Calculated properties

CuOsZr₂ (space group P4/mmm), uniaxially strained by +0.8% along [110] | PBE | average volume per atom 17.7 Å^3/atom
titanium dioxide (space group P3₂21) | PBEsol | average volume per atom 19.7 Å^3/atom [measured: TiO2 (P42/mnm): volume 10.40 Å³/atom (diffraction)]
Pb₈SSe₇ (space group Pmmm) | LDA | incompressibility 61 GPa
RbCsCl₂ (space group P4/mmm), biaxial ε∥ = +2%, (001) plane | GW (G0W0@LDA) | calculated lowest direct bandgap 7.234 eV
Li2YBiS4 (space group C2/m) | SevenNet-l3i5+D3(BJ) (machine-learned potential) | Voigt–Reuss–Hill shear modulus 26.98 GPa | polycrystalline Young's modulus (Hill) 68.85 GPa | polycrystalline Poisson's ratio ν (Hill average) 0.276 | polycrystalline longitudinal sound velocity 4.373 km s⁻¹ | isotropic aggregate VS 2.433 km s⁻¹ | elastic Debye temperature θD 297.0 K
MnP-type nickel monosilicide (space group Pnma), biaxial ε∥ = +0.8%, (001) plane | PBEsol | lattice parameter a 5.130 Å | lattice constant b 3.406 Å | c 5.471 Å | density 6.030 g/cm3 | average nearest-neighbour interatomic distance 2.273 Å | minimum first-shell coordination distance d_min of Si 2.273 Å [measured: NiSi (orthorhombic Pnma): a = 5.178, b = 3.331 Å (Pnma setting, powder XRD, on the paper's own axes); unstrained NiSi (Pnma): density 5.927 g/cm³ (X-ray)]
TlBPAs (space group R3m), biaxial ε∥ = -3%, (112̄0) plane | PBEsol | out-of-plane strain ε⊥ for the (112̄0) orientation 3.071 %
Pb₂Pd (space group I4/mcm), under 2 GPa | WC | calculated Eg 0.00 eV [measured: Pb2Pd (I4/mcm) at ambient pressure: band gap 0 eV (a metal, no gap)]
Pd₂BaGe₂ (space group I4/mmm), under 8 GPa | r2SCAN (remark: doubtful) | c 10.30 Å
zirconium nitride (space group P6₃/mmc), biaxial ε∥ = -1.5%, (0001) plane | PBE | electronic DOS in a window of about ±0.2 eV centered on the Fermi energy 0.289 states/eV per atom | E_strain 10.02 meV per atom | half-trace of the in-plane stress tensor (compression negative) -8.711 GPa
VBC (space group P6̄m2), under biaxial strain of +2.4% in the (112̄0) plane, other dimensions fixed | MACE-MPA-0 (machine-learned potential) | E_strain 17.91 meV per atom | half-trace of the in-plane stress tensor (compression negative) 14.79 GPa
beta-AgLi (space group Pm3̄m) | PBEsol | average volume per atom 15.0 Å^3/atom [measured: volume 15.90 Å³/atom (diffraction)]
SiO2 (space group C2221), +2% biaxial strain in the (001) plane | non-SCC DFTB (tight binding) | E_strain 2.657 meV per atom | half-trace of the in-plane stress tensor (compression negative) 1.533 GPa
zinc-blende PbTe (space group F-43m) | PBE (remark: without LO-TO splitting) | ω_max(Γ) 100 cm^-1 [measured: PbTe (rocksalt, Fm-3m): highest zone-centre phonon 25.81 cm⁻¹ (single crystal, 100 K, inelastic neutron scattering)]
Al₄P₂AsSb (space group R3m), lattice parameters set to Ga₄P₂AsSb values | PET-OMat-S (machine-learned potential) (remark: without LO-TO splitting) | ω_max(Γ) 420 cm^-1
Gd₄Dy₆Si₁₇ (space group Imm2) | PBE+U | lattice parameter a 8.341 Å | lattice constant b 19.31 Å | c 6.699 Å
wurtzite gallium nitride | PET-MAD-S 1.6+D3(BJ) (machine-learned potential) | C44 93.98 GPa | polycrystalline Poisson's ratio ν (Hill average) 0.260 | Vickers hardness (empirical model) 16.60 GPa | polycrystalline longitudinal sound velocity 7.415 km s⁻¹ | isotropic aggregate VS 4.221 km s⁻¹ | elastic Debye temperature θD 623.1 K [measured: C44 105 GPa (wurtzite), Poisson's ratio 0.255 (isotropic average of measured elastic constants), Vickers hardness 12 GPa (295 K), longitudinal speed of sound 7.8 km/s (from the single-crystal elastic constants), transverse speed of sound 4.444 km/s (single crystal, average of measured single-crystal elastic constants), Debye temperature 600 K (298 K)]
SnIn₂CdO₆ (space group P6̄m2) | PBE | electronic DOS in a window of about ±0.2 eV centered on the Fermi energy 0.094 states/eV per atom
molybdenum (space group Im3̄m) | PBEsol | incompressibility 281 GPa [measured: bulk modulus 261 GPa (bcc)]
ZnCdMg₂S₄ (space group P3m1), lattice parameters set to Mg₂CdZnSe₄ values | PET-OMAD-S+D3(BJ) (machine-learned potential) | C44 19.04 GPa | polycrystalline Poisson's ratio ν (Hill average) 0.252 | polycrystalline longitudinal sound velocity 4.623 km s⁻¹ | isotropic aggregate VS 2.664 km s⁻¹ | elastic Debye temperature θD 301.8 K
LaYO3 (space group P3m1), -1.2% uniaxial strain along [1-100] | PBE | calculated lowest direct bandgap 4.424 eV
VCr₃Tl₂O₈ (space group R3̄m) | PBE+U | formation energy per atom -1.92 eV atom⁻¹
InCsCl₄ (space group P4₂/nmc) | PBEsol | lattice parameter a 7.185 Å | c 8.750 Å | density 2.864 g/cm3 | average nearest-neighbour interatomic distance 2.563 Å | minimum first-shell coordination distance d_min of Cs 3.548 Å | maximum distance from Cs to its first-shell neighbors 3.548 Å
SnFe₂PbO₆ (space group R3), sheared by +2.25% between the [11̄00] and [112̄0] axes | PBEsol | total magnetic moment per atom 0.00 μ_B/atom
Pt₂SrPbO₆ (space group P6̄m2), lattice parameters set to BaSrPt₂O₆ values | r2SCAN | average nearest-neighbour interatomic distance 2.187 Å | Pb-site bond length averaged over the 6 nearest neighbours 2.783 Å
AlRhRu (space group P3m1) | PBEsol | average volume per atom 13.5 Å^3/atom
monoclinic InSe (space group C2/m) | HSE06 | calculated lowest direct bandgap 1.662 eV [measured: InSe (hexagonal layered): smallest direct gap 1.4 eV]
Al₄Ni₃Pt (space group Pm) | PBEsol | average volume per atom 12.6 Å^3/atom
Ga₂InAgC₂ (space group P3̄m1), under 3 GPa | PBE | average volume per atom 16.2 Å^3/atom
Mo₄SSeTe₆ (space group P3m1), biaxial ε∥ = -0.8%, (0001) plane | r2SCAN+rVV10 | E_strain 1.806 meV per atom | half-trace of the in-plane stress tensor (compression negative) -1.421 GPa
AlPbAuLi (space group F4̄3m) | PBE+D3(BJ) | average volume per atom 19.9 Å^3/atom
LaRbS₂ (space group R3̄m), biaxial ε∥ = -1.2%, (101̄0) plane | PBEsol | εs 12.3